{"formula": "PbVS3", "sg": "Cmc2_1, No. 36", "xc": "r2SCAN", "remark": "doubtful: it includes the strain energy of another functional's geometry", "formation energy [eV per atom]": -0.8}
{"formula": "TaZnAl2", "sg": "P4/mmm", "xc": "r2SCAN", "density of states within about 0.2 eV of the Fermi level [states/eV per atom]": 0.387, "mean Fermi velocity [10⁵ m/s]": 6.608}
{"formula": "tetragonal TlS", "sg": "I4/mcm, No. 140", "xc": "BLYP", "volume [Å³ per atom]": 31, "lab value": "volume = 25.76 Å³/atom (diffraction)"}
{"formula": "UCuAs2", "sg": "P4/nmm, No. 129", "xc": "HISS", "net magnetic moment [μB per atom]": 0.5, "lab value": "net moment = 0.318 μB/atom (by magnetic measurements, on a single crystal)"}
{"formula": "MnAl3", "sg": "P42/mnm", "xc": "r2SCAN", "net magnetic moment [μB per atom]": 0.2}
{"formula": "Ag3CuAl2", "sg": "Amm2, No. 38", "xc": "r2SCAN", "remark": "doubtful: it includes the strain energy of another functional's geometry", "formation energy [eV per atom]": -0.1}
{"formula": "SrSnO3", "sg": "Imma", "case": "+2% biaxial strain in the (100) plane", "xc": "HSE06", "onset of strong absorption (10 per μm) [eV]": 4.596, "reflectance at 589 nm [%]": 9.851, "refractive index at 589 nm": 1.915, "extinction coefficient at 589 nm": 0.000, "refractive index at 193 nm": 2.096, "extinction coefficient at 193 nm": 0.265}
{"formula": "MnCo2Al", "sg": "Fm-3m, No. 225", "xc": "optB88-vdW", "net magnetic moment [μB per atom]": 1.0, "lab value": "saturation moment per atom = 0.99 μB (polycrystal, 5 K, SQUID magnetometry)"}
{"formula": "TiW2CrN4", "sg": "P-6m2", "xc": "HSE06", "remark": "doubtful", "largest spin moment on one atom [μB]": 2.267}
{"formula": "Zr6SiAs2", "sg": "P-62m, No. 189", "xc": "PET-OMAD-S (machine-learned potential)", "volume [Å³ per atom]": 19}
{"formula": "NiVO4", "sg": "Imma, No. 74", "case": "(001) biaxial strain, ε = -1.2%", "xc": "PBEsol+DMFT", "largest lasting moment of a d shell in the paramagnet [μB]": 0.922, "largest instantaneous moment of a d shell [μB]": 1.429}
{"formula": "Al4NbGa3", "sg": "I4/mmm, No. 139", "xc": "PET-OMat-S (machine-learned potential)", "lowest optical phonon at the zone centre (negative if imaginary) [cm⁻¹]": -95.43}
{"formula": "CdNbPt2", "sg": "P4/mmm, No. 123", "xc": "PET-OMAD-S (machine-learned potential)", "bulk modulus [GPa]": 164}
{"formula": "MnFe8Co3Ni4", "sg": "P4mm", "xc": "PBEsol", "remark": "doubtful", "computed band gap [eV]": 0.0}
{"formula": "TiCoSi", "sg": "Pnma, No. 62", "case": "(001) biaxial strain, ε = -0.8%", "xc": "PBEsol", "density of states within about 0.4 eV of the Fermi level [states/eV per atom]": 0.765, "energy relative to the unstrained cell [meV/atom]": 1.761, "mean in-plane stress, positive in tension [GPa]": -2.605}
{"formula": "C14 PuOs2", "xc": "PBEsol", "lattice constant a [Å]": 5.278, "lattice constant c [Å]": 8.593, "density [g/cm³]": 20.01, "mean distance to the nearest neighbour [Å]": 2.749, "lab value": "a = 5.337, c = 8.683 Å (X-ray diffraction), density = 19.2 g/cm³ (MgZn2 type, X-ray)"}
{"formula": "In2PSb", "sg": "P-4m2, No. 115", "xc": "r2SCAN", "volume [Å³ per atom]": 24}
{"formula": "ZnGeO3", "sg": "R32, No. 155", "xc": "r2SCAN", "volume [Å³ per atom]": 10}
{"formula": "stannite-type Cu2ZnGeSe4", "case": "(100) biaxial strain, ε = -1%", "xc": "OFR2", "volume [Å³ per atom]": 21, "lab value": "unstrained Cu2ZnGeSe4 (I-42m): volume = 21.73 Å³/atom (diffraction)"}
{"formula": "WSSe", "sg": "R3m", "xc": "GAM", "remark": "doubtful: it includes the strain energy of another functional's geometry", "energy relative to the P3m1 order with 13% unlike pairs [meV/atom]": -5.805}
{"formula": "Ba2ZnAsSb", "sg": "Cmc21", "xc": "HSE06", "formation energy [eV per atom]": -1.1}
{"formula": "Mo4Cr3WMn4In4", "sg": "P-43m, No. 215", "xc": "SevenNet-l3i5 (machine-learned potential)", "remark": "without LO-TO splitting", "highest zone-center phonon frequency [cm⁻¹]": 256}
{"formula": "Au2CuBi", "sg": "Fm-3m", "xc": "PET-MAD-S 1.6 (machine-learned potential)", "formation energy [eV per atom]": 0.2}
{"formula": "TiAlO3", "sg": "R-3, No. 148", "case": "+1.5% (0001) biaxial strain, out-of-plane dimension fixed", "xc": "HSE06", "largest spin moment on one atom [μB]": 0.864}